Calculated properties

At the DFT-r2SCAN level, trigonal InAlPAs [P3m1] shows a theoretical widest gap near the Fermi level of 1.176 eV and a theoretical gap between filled and empty levels of 1.176 eV.
According to DFT (LDA), a sheet of delta-GaSe [P63mc] (4 layers) (remark: doubtful) has an ionization energy of 5.46 eV. Experimentally, GaSe (phase not stated) has an ionisation energy of 5.4 eV.
According to rVV10, rhombohedral GeBiSbTe4 [R3m] has an electron effective mass of 0.09 electron masses.
According to DFT-PBE, monoclinic TiSiCO6 [P2] has an electron effective mass of 2.57 electron masses.
According to DFT-PBEsol, the (10-10) surface of SnPb2SeTe2 [P-3m1] (3.8 Å film) has a mean distance to the nearest neighbour of 2.905 Å, a distance between the film's outermost nuclei of 2.180 Å and a shortest distance between two atoms of 2.861 Å.
According to DFT-PBEsol, monoclinic Ge2SnN4 [Pm] (remark: doubtful) has a static dielectric constant of 18.3.
According to DFT-PBEsol, monoclinic Sc2YAlO6 [Cm] has a theoretical widest gap near the Fermi level of 3.744 eV and a theoretical gap between filled and empty levels of 3.744 eV.
According to DFT (LDA), orthorhombic MoCr2Ge6(0 0 1) [C222] (film thickness 13.4 Å) (remark: doubtful) has a work function of 4.45 eV.
According to DFT-PBE, monoclinic Sb2SeTe2 [Cm] has a formation energy of -0.17 eV per atom.
According to PET-OMat-S (machine-learned potential), trigonal TiTaC(11-20) [P3m1] (film thickness 7.6 Å) has a surface energy of 2.84 J/m².
At the DFT-PBEsol level, a slab cut parallel to the (110) plane of Li2AgPb (about 9 Å thick, with antimony in place of the outermost lead) shows a mean distance to the nearest neighbour of 2.737 Å, a height between the outermost atoms of 7.130 Å and a distance from a replaced site to the nearest atom of the rest of the film of 2.745 Å.
According to HSE06@PBE, Bi3Sb3Se4Te5 [Cm] (remark: doubtful: the gap is so narrow that the bands may be crossed or inverted) has a theoretical band gap of 0.02 eV.
At the BLYP level, tetragonal CdCr2S4 [I41/amd] shows a largest spin moment on one atom of 2.803 μB. As measured, CdCr2S4 (normal cubic spinel, Fd-3m) has an ordered moment of 3 μB (single crystal, for Cr, 2 K, SQUID magnetometry).
According to DFT-PBEsol, the (010) surface of RuNbO4 [Cmmm] (9.9 Å film) has a density of states within about 0.2 eV of the Fermi level of 0.728 states/eV per atom.
At the DFT-PBE level, the (110) surface of rock-salt HfC [Fm-3m] (4.8 Å film) shows a work function of 3.58 eV. When HfC (Fm-3m) is measured, the work function is 3.47 eV (298 K).
At the DFT-PBEsol level, orthorhombic HfZr3TiN5 [Imm2] shows a mean distance from Ti to its 6 nearest neighbours of 2.202 Å.
According to DFT-r2SCAN, cubic BaSrZrTiO6 [F-43m] has a bulk modulus of 175 GPa.
According to DFT-PBEsol, the (11-20) surface of Hf2P2S [P-3m1] (7.5 Å film) has a work function of 4.30 eV.
At the WC level, chalcopyrite CuTlSe2(1 1 0) (film thickness 4.1 Å) shows a theoretical smallest direct gap of 0.274 eV.
At the DFT (LDA) level, orthorhombic Fe3CoNi2Sn6 [Cmmm] shows a magnetic moment of 0.45 μB per atom.
At the DFT-PBEsol level, InTl2GaSe4 [P2/m] shows a volume of 24.9 Å³ per atom.
According to DFT-PBEsol, PtAuSn8 [C222] has a density of states within about 0.2 eV of the Fermi level of 0.391 states/eV per atom.
According to SCAN, cubic CaB6 [Pm-3m] has a theoretical band gap of 0.00 eV. In experiments on it, the band gap is 1.15 eV (cubic hexaboride, single crystal, ARPES combined with RIXS and x-ray absorption).
According to DFT-PBE, a germanium-for-phosphorus substitution (site 1 of 3) in trigonal Ga4Al2N3P3 [P3m1] (1-in-9 replacement) has a lattice constant a of 3.509 Å, a lattice constant c of 17.67 Å, a mean distance from the doped site to its 4 nearest neighbours of 2.350 Å and a change in volume per atom of 0.328 %.